Simulation summary

| crystal | symmetry | case | method | remark | result | measured |
|---|---|---|---|---|---|---|
| MgTe | F-43m | - | HSE06 | - | computed lowest direct band-gap energy E_dir 3.111 eV | band gap 3.6 eV |
| Sr2FeO3Cl | P4/nmm | - | r²SCAN | not the ground state; doubtful | DOS within ~0.4 eV of EF 0.109 states/eV per atom; spin polarization around the Fermi energy -41.58 % | - |
| InGaS3 | R32 | neutral S interstitial (S_i), 30-atom simulation cell, with respect to the elemental phases | PBE | - | E_f 1.38 eV | - |
| 3R-CaSi2 | R-3m | neutral Si-site vacancy (V_Si), supercell of 48 atoms | r²SCAN | doubtful: the average over energy may be far from the value at the Fermi level itself, and can even change the other way | DOS within ~0.4 eV of EF 0.220 states/eV per atom | - |
| Ta3Mo2C5 | C2/m | - | PBE | - | DOS within ~0.4 eV of EF 0.384 states/eV per atom | - |
| In2ScGaO6 | R3 | Hg substituting for In (site 2 of 2), 1 in 8 | PBE | doubtful: it includes the strain energy of another functional's geometry | substitution energy E_sub 4.58 eV | - |
| In2GaP3 | I-4m2 | (100)-oriented surface, t_film = 8.1 Å | PBE+D3(BJ) | - | ionization potential (IP) 5.20 eV | - |
| FeB4 | Pnnm | Mo on the Fe site (Mo_Fe), 1 out of 8 | PBE | - | substitution energy E_sub 0.74 eV | - |
| ordered Ge1.5Si1.5N4 | C2 | Sb on the Ge site (Sb_Ge) (site 1 of 2), 1 out of 6 | PBEsol | - | largest local magnetic moment (spin contribution) 0.159 μB | - |
| rhombohedral Bi | R-3m | (10-11)-oriented surface, t_film = 7.5 Å | PBE | doubtful | vacuum work function 4.32 eV | Bi (rhombohedral, R-3m): work function 4.34 eV |
| NiRu3Si8 | Pm-3m | - | PBE | - | density ρ 5.515 g/cm3; mean nearest-neighbour distance 2.367 Å; unit-cell parameter a 5.611 Å; mean interatomic distance between nickel and its 8 nearest neighbouring atoms 2.335 Å; mean interatomic distance between ruthenium and its 8 nearest neighbouring atoms 2.463 Å | - |
| ordered Ta0.5Nb0.5Co3 | P4/mmm | neutral Co-site vacancy (V_Co) (next to 8 Co and 4 Nb), 32-atom simulation cell, with respect to the elemental phases | r2SCAN+rVV10 | doubtful: it includes the strain energy of another functional's geometry | E_f 2.09 eV | - |